DFT results

With SevenNet-l3i5+D3(BJ) (machine-learned potential), we obtain for Ag8 O3 S1 (F-43m) an atomic volume of 20.3 Å³ per atom.

Calculations on Al1 Au1 Te2 (Cm) with PBE yield an atomic volume of 32.5 Å³ per atom.

With r2SCAN, we obtain for diamond (carbon) an atomic volume of 5.6 Å³ per atom. In experiments on C (Fd-3m), the volume is 5.67 Å³/atom (diffraction).

Calculations on Ga1 In1 Se2 (C2/m) with PET-OMat-S+D3(BJ) (machine-learned potential) yield an atomic volume of 25.2 Å³ per atom.

With PET-OMAD-S+D3(BJ) (machine-learned potential), we obtain for Ga1 In1 S1 Se1 (R3m) an atomic volume of 23.7 Å³ per atom.

Calculations on CuPt-ordered GaAlAs2 with PET-OMAD-S (machine-learned potential) yield an atomic volume of 22.8 Å³ per atom.

With PET-MAD-S 1.6 (machine-learned potential), we obtain for Ge2 Mo1 Si2 W1 (C2/m) an atomic volume of 14.1 Å³ per atom.

Calculations on tetragonal lithium indium oxide with r2SCAN yield an atomic volume of 10.9 Å³ per atom.

With PBE, we obtain for rocksalt lead selenide (Fm-3m) an atomic volume of 30.0 Å³ per atom. Measurements on PbSe (Fm-3m) find a volume of 28.71 Å³/atom (diffraction).

With PET-OMat-S (machine-learned potential), we obtain for palladium ditelluride (Pa-3) an atomic volume of 24.9 Å³ per atom. Experimentally, PdTe2 (P-3m1) has a volume of 23.90 Å³/atom (113 K, diffraction).

Calculations on Ga1 In1 S3 (R3c) with PET-OMAD-S (machine-learned potential) yield an atomic volume of 19.9 Å³ per atom.

With SevenNet-l3i5 (machine-learned potential), we obtain for Ag2 Ga1 In1 Te4 (I-4) an atomic volume of 33.4 Å³ per atom.

With PBEsol, we obtain for Sn3Si5GeC9 (P31m) an atomic volume of 12.3 Å³ per atom.

Calculations on Cd5STe4 (Cm) with PBEsol yield an atomic volume of 31.9 Å³ per atom.

With MACE-MPA-0 (machine-learned potential), we obtain for In1 N2 Sc1 (C2/m) an atomic volume of 12.2 Å³ per atom.

With SevenNet-0 (machine-learned potential), we obtain for Co1 Fe5 Ga2 Ti4 (Amm2) an atomic volume of 13.2 Å³ per atom.

Calculations on In1 Na5 Se4 (P21/m) with PBEsol yield an atomic volume of 25.9 Å³ per atom.

Calculations on Pb2 S1 Se1 (P4/mmm) with MACE-MPA-0 (machine-learned potential) yield an atomic volume of 28.8 Å³ per atom.

Calculations on Al2 As2 Ga1 P1 (Imm2) with PBE yield an atomic volume of 22.6 Å³ per atom.

Calculations on hexagonal palladium silicide with LDA yield an atomic volume of 13.6 Å³ per atom. Measurements on it find a volume of 13.94 Å³/atom (diffraction).

With SevenNet-0 (machine-learned potential), we obtain for YNbO4 (P21) an atomic volume of 12.5 Å³ per atom. In experiments on YNbO4 (C2/c), the volume is 12.22 Å³/atom (diffraction).

With PBEsol, we obtain for B2 Ba1 Cu2 La2 O10 Sr1 (P4) an atomic volume of 12.5 Å³ per atom.

Calculations on γ′-Cu3Al with EAM (force field) yield an atomic volume of 11.7 Å³ per atom.

Calculations on Al5 Ga1 N6 (P31m) with PBEsol yield an atomic volume of 10.6 Å³ per atom.